DFT (r2SCAN) predicts that the (112) surface of SrPd2As2 [I4/mmm] has an electron work function of 3.89 eV. r2SCAN+U predicts that monoclinic AgVTeO₅ [P2₁/c] has a density of 5.46 g/cm³ and an E_compound − E_competing phases of -1 meV per atom. r2SCAN+U gives triclinic CoSeO₄·5H₂O [P1̄] a ΔHf of -1.08 eV per atom. DFT (r2SCAN) predicts that chalcopyrite ZnSiAs₂ has a ΔHf of -0.28 eV per atom. In experiments on it, the formation enthalpy is -92.9 kJ/mol. HSE06+D3 gives C6H5OF [P21] a volume per atom of 9.6 Å^3/atom. DFT (PBEsol) predicts that hexagonal Sc-Ru compound Sc₅Ru₃ [P6₃/mcm] has a K0 of 107 GPa. DFT (r2SCAN) gives rock-salt YSe [Fm3̄m] a total magnetic moment per atom of 0.00 μB/atom. r2SCAN+U gives CaFe2Si4O12 [C2] a calculated E_gap of 2.99 eV. DFT (r2SCAN) gives orthorhombic PtCrO₄ (platinum chromium oxide) [Cmmm] a K0 of 252 GPa. G₀W₀@r2SCAN, before the exciton gives BaGa2SiSe6 [P1] a calculated QP gap Eg (G₀W₀, no e–h interaction) of 3.70 eV. HSE06+D3 predicts that orthorhombic Cs₂Ag₂ZrTe₄ (cesium silver zirconium telluride) [C222] has a calculated E_gap of 1.84 eV. DFT (r2SCAN) gives orthorhombic Cu₂SnTeS₂ [Cmc2₁] a ΔHf of -0.31 eV per atom. DFT (r2SCAN) predicts that hexagonal Mn₃Ge has a calculated E_gap of 0.00 eV. Measurements on Mn3Ge (phase not stated) find a band gap of 0 eV (a metal, no gap). DFT (r2SCAN) gives the (213̄1) face of hexagonal V₃C (vanadium carbide) [P6₃22] a γ_surf of 2.96 J/m². DFT (r2SCAN) predicts that cubic Fe-Sn compound Fe₃Sn [Pm3̄m] has a volume per atom of 14.0 Å^3/atom. Experiment gives Fe3Sn (P63/mmc) a volume of 13.98 Å³/atom (diffraction). DFT (r2SCAN) predicts that orthorhombic Ba-Pa-Bi compound Ba₂PaBi₃ [Fddd] has a K0 of 38 GPa. r2SCAN+U gives rhombohedral Fe₅Cr(PO₄)₆ [R3] a volume per atom of 11.8 Å^3/atom. hybrid DFT (HSE06) gives orthorhombic SrCa(CO₃)₂ [Pmc2₁] a calculated minimum direct band gap of 6.37 eV. DFT (LDA) predicts that orthorhombic TiNiAs (titanium nickel arsenide) [Pnma] (compare: elements) has a V0 (LDA) of 12.99 Å^3/atom and a LDA formation energy of -0.877 eV per atom. DFT (r2SCAN) gives the (111) face of half-Heusler MgNiBi (spin-paired calculation) a γ_surf of 0.90 J/m². r2SCAN+rVV10 gives tetragonal LiMgSbO₄ [P4₁22] (spin-paired calculation) a ΔHf of -2.23 eV per atom. DFT (r2SCAN) gives KPt2S3 [R-3m] a density of 6.27 g/cm³, an E_compound − E_competing phases of -49 meV per atom and an E_coh per atom of 4.32 eV per atom. As measured, KPt2S3 (phase not stated) has a density of 6.44 g/cm³ (288 K). DFT (r2SCAN) predicts that the (131) surface of TiV2C3 [C2/m] has an electron work function of 4.03 eV. diffusion Monte Carlo on cohesion (with LDA's fixed nodes, against r2SCAN) gives monoclinic Al₂(PO₄)(OH)₃ [C2/m] a change in cohesive energy on going from DFT to diffusion QMC of 0.02 eV per atom. DFT (r2SCAN) gives Pr2PbH2 [I4/mmm] (no spin) a ΔHf of -0.76 eV per atom. DFT (PBEsol) predicts that tetragonal Cu-Au-Sn compound CuAuSn [I4/mmm] has a ΔHf of -0.12 eV per atom. r2SCAN+rVV10 predicts that monoclinic Na₃AlTe₃ (sodium aluminum telluride) [P2₁/c] has a density of 3.72 g/cm³, an E_compound − E_competing phases of -20 meV per atom and an E_coh per atom of 3.05 eV per atom. DFT (r2SCAN) gives tetragonal Ce-Ni-Sn compound CeNi₂Sn₂ [P4/nmm] (remark: not an altermagnet) a current spin polarization along the optimal direction of 0.00 %, a largest altermagnetic splitting between spin-up and spin-down bands of 0.00 eV and a mean altermagnetic band splitting of 0.000 eV. DFT (r2SCAN) gives the (331) face of cubic IrSi₂ (iridium silicide) [Fm3̄m] a γ_surf of 1.39 J/m². G0W0 with the Bethe-Salpeter equation (from r2SCAN) predicts that rhombohedral GaAlO₃ (gallium aluminum oxide) [R32] has a lowest direct exciton energy (G0W0+BSE) of 6.85 eV and a calculated binding energy of the exciton associated with the optical gap of 0.37 eV. hybrid DFT (HSE06) gives monoclinic Be₂Si₂As₃P [C2] a calculated E_gap of 1.60 eV. DFT (r2SCAN) gives tetragonal Li₂Sr₂Nb₃O₁₀ (lithium strontium niobium oxide) [I4/mmm] a K0 of 126 GPa.